[TASK] trigonal ordered Hg0.25Zn0.75S (space group P3m1, No. 156), +1% biaxial strain in the (0001) plane: electron effective mass m* = 0.24 m_0
[r²SCAN+D3(BJ)] cubic neon (Ne) (space group Fm-3m, No. 225): volume per atom = 17.3 Å³/atom
[RS-DDH] TiZrO4 (space group C2/m): theoretical band gap = 5.00 eV [lab value: TiZrO4 (alloy, Pbcn): band gap 3.65 eV (diffuse reflectance at room temperature)]
[MACE-MPA-0 (machine-learned potential)] hexagonal Sr-Ag compound SrAg3 (space group P63/mmc, No. 194) (remark: without LO-TO splitting): top zone-centre optical mode = 132 cm⁻¹
[DFT-PBEsol] Ti6C5S (space group C2/m), at 6 GPa: theoretical band gap = 0.00 eV
[DFT-r2SCAN] trigonal Ga3Al5N7P (space group P3m1, No. 156): volume per atom = 11.7 Å³/atom
[DFT (LDA)] cubic Sc-Ag-Ni-Ga compound ScAgNiGa (space group F-43m, No. 216): near-Fermi-level density of states (DOS, window half-width ≈ 0.2 eV) = 0.601 states/eV per atom, average Fermi velocity = 4.474 10⁵ m/s
[DFT-r2SCAN] tetragonal manganese gold antimonide MnAu5Sb (space group P4/mmm, No. 123): E_form = -0.07 eV atom⁻¹
[rVV10] monoclinic Si4H8N2S2 (space group C2/c, No. 15), -1% biaxial strain in the (100) plane: volume per atom = 13.6 Å³/atom
[r²SCAN+D3(BJ)] beta-plumbous oxide, at 0.5 GPa (remark: doubtful): directionally averaged hole effective mass (harmonic mean) = 2.212 m_0
[DFT-PBEsol] VFe3 (space group Pm-3n) (remark: doubtful): second-order elastic constant C44 = 58.78 GPa, largest local magnetic moment (spin contribution) = 2.009 μB, VRH Poisson's ratio = 0.307, polycrystalline longitudinal elastic wave velocity vl = 6.424 km/s, polycrystalline transverse sound velocity = 3.387 km/s, elastic Debye temperature θD = 501.1 K
[WC] cubic Mg-La-Y-Al compound MgLaYAl (space group P-43m, No. 215): near-Fermi-level density of states (DOS, window half-width ≈ 0.4 eV) = 0.804 states/eV per atom
[r²SCAN+D3(BJ)] tetragonal CaMgSi2P4 (space group I-4, No. 82): theoretical Eg^dir = 1.673 eV
[HISS] cubic plutonium silicide PuSi3 (space group Pm-3m, No. 221) (remark: not the ground state; doubtful): lowest zone-center optical phonon frequency (negative if imaginary) = -60.83 cm⁻¹
[TPSS] Y3Pt2Ni3 (space group P-62m), on the lattice of Y3Pt2Au3: near-Fermi-level density of states (DOS, window half-width ≈ 0.2 eV) = 0.797 states/eV per atom
[DFT-r2SCAN] rhombohedral lanthanum uranium oxide La6UO12 (space group R-3, No. 148): directionally averaged hole effective mass (harmonic mean) = 3.275 m_0